Calculated properties

Task: estimate the HSE06 result for LiCuPO4 (space group Pnma).
Answer: largest local moment 0.80 μB, saturation magnetization 0.00 T and min(E_non-FM) − E_FM -5 meV per magnetic atom

Q: What does r2SCAN give for FeCoSi (space group P-62m)?
A: The largest local moment is 2.57 μB, the saturation magnetization is 1.06 T, the modulus of the electron spin polarization P(E_F) is 48 % and the min(E_non-FM) − E_FM is 90 meV per magnetic atom.

Task: estimate the r2SCAN+rVV10 result for Fe2HfSe4 (space group P4_122).
Answer: largest local moment 3.36 μB, saturation magnetization 0.00 T and min(E_non-FM) − E_FM -107 meV per magnetic atom

Q: What does r2SCAN give for Ni2WAl (space group P-1) (remark: the magnetic order is undecided)?
A: The largest local moment is 0.30 μB, the saturation magnetization is 0.02 T, the modulus of the electron spin polarization P(E_F) is 17 % and the min(E_non-FM) − E_FM is 0.0 meV per magnetic atom.

Q: What does r2SCAN+U give for Mg3MnV2O6 (space group P2/m)?
A: The largest local moment is 4.19 μB, the saturation magnetization is 0.00 T and the min(E_non-FM) − E_FM is -171.2 meV per magnetic atom.

Task: estimate the r2SCAN result for Bi2MnSnS6 (space group C2/m).
Answer: largest local moment 4.35 μB, saturation magnetization 0.00 T and min(E_non-FM) − E_FM -12 meV per magnetic atom

Q: What does HSE06 give for Ba2Fe6O11 (space group C2)?
A: The largest local moment is 3.68 μB, the saturation magnetization is 0.00 T and the min(E_non-FM) − E_FM is -270 meV per magnetic atom.

Q: What does r2SCAN+rVV10 give for ScMnAl (space group P4/nmm)?
A: The largest local moment is 3.62 μB, the saturation magnetization is 0.00 T, the modulus of the electron spin polarization P(E_F) is 0.00 % and the min(E_non-FM) − E_FM is -131 meV per magnetic atom.

Q: What does r2SCAN give for Ru3O8 (space group Cmmm)?
A: The largest local moment is 0.53 μB, the saturation magnetization is 0.00 T, the modulus of the electron spin polarization P(E_F) is 0.00 % and the min(E_non-FM) − E_FM is -9 meV per magnetic atom.

Q: What does r2SCAN give for FeInO3 (space group R32)?
A: The largest local moment is 3.85 μB, the saturation magnetization is 0.00 T and the min(E_non-FM) − E_FM is -143 meV per magnetic atom.

Task: estimate the r2SCAN+U+rVV10 result for FeSbO3 (space group R3m).
Answer: largest local moment 3.88 μB, saturation magnetization 0.00 T and min(E_non-FM) − E_FM -200 meV per magnetic atom

Q: What does r2SCAN give for FeScO3 (space group Cm)?
A: The largest local moment is 3.67 μB, the saturation magnetization is 0.00 T and the min(E_non-FM) − E_FM is -153 meV per magnetic atom.
Experimentally, FeScO3 (R3c) has an ordered moment of 3.71 μB (for Fe, roughly, at 5 K).

Q: What does r2SCAN give for Nd3Mn3Fe8B4 (space group P6/mmm) (remark: 4f moments left out)?
A: The largest local moment is 2.87 μB, the saturation magnetization is 1.20 T, the modulus of the electron spin polarization P(E_F) is 44 % and the min(E_non-FM) − E_FM is 27 meV per magnetic atom.

Q: What does r2SCAN give for VRu3Ge2 (space group P4/nmm) (remark: the magnetic order is undecided)?
A: The largest local moment is 1.01 μB, the saturation magnetization is 0.00 T, the modulus of the electron spin polarization P(E_F) is 0.00 % and the min(E_non-FM) − E_FM is -2 meV per magnetic atom.

Q: What does r2SCAN give for Mn2CuZn (space group P4mm)?
A: The largest local moment is 3.74 μB, the saturation magnetization is 0.00 T, the modulus of the electron spin polarization P(E_F) is 0.00 % and the min(E_non-FM) − E_FM is -129 meV per magnetic atom.

Q: What does r2SCAN give for SrBi2NiSe5 (space group P2_1/m) (remark: the magnetic order is undecided)?
A: The largest local moment is 0.55 μB, the saturation magnetization is 0.00 T, the modulus of the electron spin polarization P(E_F) is 0.00 % and the min(E_non-FM) − E_FM is -3 meV per magnetic atom.

Q: What does r2SCAN+U give for FeF3 (space group P6/mmm)?
A: The largest local moment is 4.09 μB, the saturation magnetization is 0.00 T and the min(E_non-FM) − E_FM is -124 meV per magnetic atom.
When it is measured, the ordered moment is 4.07 μB (hexagonal tungsten bronze, for Fe, neutron diffraction). When FeF3 (R-3c) is measured, the saturation magnetisation is 0.004 T (300 K, weak net moment of antiferromagnet).

Task: estimate the r2SCAN result for MnCoPt (space group P-3m1).
Answer: largest local moment 3.94 μB, saturation magnetization 0.57 T, modulus of the electron spin polarization P(E_F) 33 % and min(E_non-FM) − E_FM -63 meV per magnetic atom

Q: What does r2SCAN give for VMn3Co8Si4 (space group Pm-3m)?
A: The largest local moment is 3.22 μB, the saturation magnetization is 1.19 T, the modulus of the electron spin polarization P(E_F) is 100 % and the min(E_non-FM) − E_FM is 119 meV per magnetic atom.

Q: What does r2SCAN give for MnP-type FeAs (space group Pnma)?
A: The largest local moment is 2.02 μB, the saturation magnetization is 0.00 T, the modulus of the electron spin polarization P(E_F) is 0.00 % and the min(E_non-FM) − E_FM is -148 meV per magnetic atom.
Measurements on FeAs (Pnma) find an ordered moment of 0.5 μB (MnP type, for Fe, double helix magnetic order).

Task: estimate the r2SCAN result for Ni2Pd4Te (space group P4/mmm).
Answer: largest local moment 1.33 μB and modulus of the electron spin polarization P(E_F) 0.00 %

Task: estimate the r2SCAN+U result for Y3NiO6 (space group P2_1/c) (remark: the magnetic order is undecided).
Answer: largest local moment 1.10 μB, saturation magnetization 0.09 T and min(E_non-FM) − E_FM 0.0 meV per magnetic atom

Q: What does r2SCAN+U give for BaYNiO4 (space group P2_12_12_1)?
A: The largest local moment is 1.81 μB, the saturation magnetization is 0.00 T and the min(E_non-FM) − E_FM is -99 meV per magnetic atom.

Q: What does r2SCAN give for CoPd4Ga3 (space group Pbam)?
A: The largest local moment is 1.70 μB, the saturation magnetization is 0.00 T, the modulus of the electron spin polarization P(E_F) is 0.00 % and the min(E_non-FM) − E_FM is -22 meV per magnetic atom.

Task: estimate the r2SCAN result for ZrFe5Ge (space group P4/nmm).
Answer: largest local moment 2.85 μB, saturation magnetization 1.57 T, modulus of the electron spin polarization P(E_F) 53 % and min(E_non-FM) − E_FM 18 meV per magnetic atom

Task: estimate the r2SCAN result for TiRu2O6 (space group P-42_1m).
Answer: largest local moment 1.05 μB, saturation magnetization 0.00 T and modulus of the electron spin polarization P(E_F) 0.00 %

Q: What does r2SCAN give for SrCuMn2O5 (space group Pnma)?
A: The largest local moment is 3.13 μB, the saturation magnetization is 0.00 T and the min(E_non-FM) − E_FM is -76 meV per magnetic atom.

Q: What does r2SCAN+U give for Ni3Fe2O6 (space group C2/m)?
A: The largest local moment is 3.96 μB, the saturation magnetization is 0.00 T and the min(E_non-FM) − E_FM is -114 meV per magnetic atom.

Q: What does r2SCAN+U give for LuFe2CrO6 (space group P1)?
A: The largest local moment is 3.94 μB, the saturation magnetization is 0.18 T and the min(E_non-FM) − E_FM is -148 meV per magnetic atom.

Task: estimate the r2SCAN+U result for BaCuO2 (space group Cmcm).
Answer: largest local moment 0.55 μB, saturation magnetization 0.00 T and min(E_non-FM) − E_FM -164 meV per magnetic atom

Task: estimate the r2SCAN+U result for Cu5O4 (space group Cmmm).
Answer: largest local moment 0.63 μB, saturation magnetization 0.00 T and min(E_non-FM) − E_FM -24 meV per magnetic atom

Q: What does HSE06 give for LaMnF6 (space group P-1)?
A: The largest local moment is 3.24 μB, the saturation magnetization is 0.00 T and the min(E_non-FM) − E_FM is -12 meV per magnetic atom.